Calculated properties

We ran DFT-PBEsol on Pb₄SSe₂Te [Imma] (Imma ordered phase, 46% dissimilar pairs) and found that its V/N is 29 A^3/atom. When TiWCo₉Cu [R3m] is calculated with SevenNet-0 (machine-learned potential), the V/N is 12 A^3/atom. We ran DFT-PBEsol on V₅MnSi₂ [P-4m2] (-0.75% [001] uniaxial strain) and found that its V/N is 12 A^3/atom. When V₃Si₄C₇ [R3m] (under an applied pressure of 7.5 GPa) is calculated with DFT-r2SCAN, the V/N is 10 A^3/atom. When ScFeSi [Pnma] is calculated with DFT-HSE06, the V/N is 14 A^3/atom. When Sr2YTaO6 [P21/c] (at 8 GPa) is calculated with CHGNet 0.3.0 (machine-learned potential), the V/N is 14 A^3/atom. Measurements on Sr2YTaO6 (P21/c) at ambient pressure find a volume of 14.04 Å³/atom (293 K, diffraction). We ran DFT-PBEsol on Sc₂TaNbO₈ [Pnc2] and found that its V/N is 11 A^3/atom. When Au₂SnBi [P-3m1] is calculated with DFT-PBEsol, the V/N is 24 A^3/atom.